MgSb2 (I4122), temperature: 300, bands: hse06, carriers: holes, doping: 19 by AMSET without the carriers' screening of phonons (r2SCAN's bands fitted to HSE06's, with spin-orbit coupling) => hole mobility at 300 K (AMSET) 217 cm² V⁻¹ s⁻¹, hole mobility μh at 300 K along the second-highest-mobility axis (AMSET) 223 cm² V⁻¹ s⁻¹, POP share of the total hole scattering rate at 300 K (pure crystal) 93 %, intrinsic hole–polar-phonon scattering rate at 300 K 22.7 per ps, hole drift mobility μ computed using AMSET at a carrier density of 10¹⁹ cm⁻³ and 300 K 143 cm² V⁻¹ s⁻¹, σ (p = 10¹⁹ cm⁻³, 300 K, AMSET) 229 S/cm
Cs2GeO3 (C2/m) by DFT (r2SCAN) => mass per unit volume 4.80 g/cc, E_compound − E_competing phases -14 meV per atom, cohesive energy per atom 4.18 eV per atom
CsBa2Ir (Cmcm) by r2SCAN, from the Fermi surface => r2SCAN mean plasma frequency ωp 2.11 eV
CoGe2 (Cmce) by DFT (r2SCAN) => theoretical bandgap 0.00 eV; vs lab value: CoGe2 (phase not stated): band gap 0 eV (metallic, no gap)
SiC3 (P63mc) by DFT (r2SCAN) => V/N 11.1 Å³/atom
Lu2ScGaO6 (P21/c) by DFT (r2SCAN) => V/N 11.3 Å³/atom
Pt5InGe2 (I4/mcm) by a learned potential, on a structure that the potential relaxed and DFT didn't => MLIP-relaxed volume (no DFT relaxation) 15.57 Å³/atom, MLIP formation energy (MLIP-relaxed structure, no DFT relaxation) -0.294 eV per atom, MLP-predicted formation energy with respect to competing phases for a structure relaxed by the MLP only, without DFT 150 meV per atom
CaLuHf2N4 (Imma) by DFT (r2SCAN) => formation energy from the elements -1.92 eV per atom
Y3SbTe6 (C2/m) by hybrid DFT (HSE06) => theoretical direct band gap 1.75 eV, theoretical band gap in the presence of spin-orbit coupling 1.44 eV
TaOBr3 (P42/mnm) by DD-RSH-CAM with spin-orbit coupling => theoretical bandgap 4.36 eV
Au3Ge2Si3P6 (I-43m) by DFT (r2SCAN) => bulk modulus B0 92 GPa
PtI2 (R-3) by strained cells' stresses (r2SCAN) => longitudinal modulus CL as entered in AMSET 15 GPa
K2NaAsSeS3 (Cm) by a learned potential, harmonic, on a structure that the potential relaxed and DFT didn't => MLIP-predicted lowest ω_opt(Γ) (< 0 if imaginary) 71 1/cm, highest zone-centre mode wavenumber from an ML force field neglecting LO/TO splitting 419 1/cm, MLIP-predicted frequency of the softest cell-doubling mode (negative for an unstable mode) -13 1/cm, highest phonon frequency from a machine-learned interatomic potential 438 1/cm
As2Te3 (Pnma), treated as non-magnetic by r2SCAN+rVV10 => V/N 32.4 Å³/atom; vs lab value: As2Te3 (C2/m): volume 28.25 Å³/atom (diffraction)
ScNi2Si (P63/mmc) by DFT (r2SCAN) => net spin moment 0.00 μ_B/atom
Ti2VSn (P42/mmc) by DFT-LDA => mass per unit volume 6.94 g/cc, E_compound − E_competing phases 75 meV per atom, density of states at the Fermi energy 1.99 per eV per atom